{"compound": "CuAgAlFeS₄", "space_group": "P2, no. 3", "system": "2 + 2 superlattice", "method": "DFT (LDA)", "remark": "not the ground state", "net magnetic moment μ [μB per atom]": 0.53}
{"compound": "zirconium monosulfide", "space_group": "P6₃/mmc, no. 194", "method": "DFT (r2SCAN)", "mass density [g/cm3]": 5.779, "mean NN distance [Å]": 2.642, "unit-cell parameter a [Å]": 3.401, "cell length c [Å]": 7.074, "mean Zr–neighbor distance (6 nearest neighbors) [Å]": 2.642}
{"compound": "alpha-AgGaO2", "space_group": "R-3m", "method": "optB86b-vdW", "calculated band gap [eV]": 0.73, "experiment": "optical gap = 2.4 eV (powder, optical onset)"}
{"compound": "cesium potassium gold arsenide CsK₂Au₃As₂", "space_group": "R-3m, no. 166", "method": "OFR2", "remark": "doubtful: it includes the strain energy of another functional's geometry", "ΔEf [eV atom⁻¹]": -0.52}
{"compound": "Ba₃STeSe", "space_group": "P2/m, no. 10", "system": "1 + 1 superlattice", "method": "DFT (r2SCAN)", "hole eff. mass (directional harmonic avg.) [m_e]": 0.533}
{"compound": "1T-lithium titanium disulfide", "method": "hybrid DFT (HSE06)", "ΔEf [eV atom⁻¹]": -1.56}
{"compound": "NbIr3", "space_group": "P63/mmc", "method": "DFT (r2SCAN)", "mass density [g/cm3]": 18.75, "mean NN distance [Å]": 2.735, "unit-cell parameter a [Å]": 5.544, "cell length c [Å]": 4.454, "mean Ir–neighbor distance (12 nearest neighbors) [Å]": 2.755, "experiment": "NbIr3 (L12, Pm-3m): density = 18.8 g/cm³"}
{"compound": "Ni-Hg-Ga compound NiHgGa", "space_group": "P4₂/mmc, no. 131", "method": "SCAN+rVV10", "remark": "doubtful: the average over energy may be far from the value at the Fermi level itself, and can even change the other way", "average DOS within approximately ±0.4 eV of the Fermi level [states/eV per atom]": 0.408}